monoclinic Cu2Cd2O5 [P2/c, #13] by DFT (r2SCAN) => net moment 0.00 μB/atom
SrC2 [P2] by DFT (PBEsol) => volume 16.6 Å³/atom; vs lab value: SrC2 (I4/mmm): volume = 19.09 Å³/atom (diffraction)
Na2BeO2 [Ibam] by hybrid DFT (HSE06) => calculated band gap 5.48 eV
monoclinic Sr5PtC2S2 [Cm, #8] by DFT (r2SCAN) => density 4.24 g/cm³, energy above competing phases 30 meV/atom, cohesive energy 4.80 eV/atom, states at Fermi level 0.11 per eV per atom
Ni2O(SO4) [I41/amd] by hybrid DFT (HSE06) => energy of formation -1.43 eV/atom
hexagonal Nb2FeC [P63/mmc, #194] by DFT (r2SCAN) => density 7.55 g/cm³, energy above competing phases 250 meV/atom, cohesive energy 6.48 eV/atom, states at Fermi level 0.55 per eV per atom
cubic Rb3OI [Pm-3m, #221] by DFT (r2SCAN) => bulk modulus 19 GPa
triclinic CrV3O8 [P-1, #2] by r2SCAN+U => energy of formation -2.41 eV/atom
tetragonal Ba3B2 [P4/mbm, #127] by DFT (r2SCAN) => net moment 0.00 μB/atom
orthorhombic Sr2PbTe3 [Immm, #71] by r2SCAN+rVV10 => energy of formation -1.51 eV/atom
orthorhombic CaMgRh2O5 [Pnma, #62] by DFT (r2SCAN) => energy of formation -1.92 eV/atom
NaCdAs [P4/nmm], type: half-Heusler by the RPA on a second structure type (on r2SCAN's orbitals) => relative energy of the half-Heusler form by the RPA 29 meV per atom
orthorhombic CuVO4 [Imma, #74], NM calculation by r2SCAN+U => density 4.54 g/cm³
Cs10CrO5(N3)5F [P1] by r2SCAN+rVV10 => volume 23.0 Å³/atom
tetragonal VTcO4 [I41md, #109] by DFT (r2SCAN) (remark: not an altermagnet) => spin polarisation of a current along its best direction 0.00 %, largest altermagnetic splitting 0.00 eV, mean altermagnetic splitting 0.000 eV
tetragonal SrTmCuFeO5 [P4mm, #99] by r2SCAN+U => density 6.88 g/cm³, energy above competing phases 16 meV/atom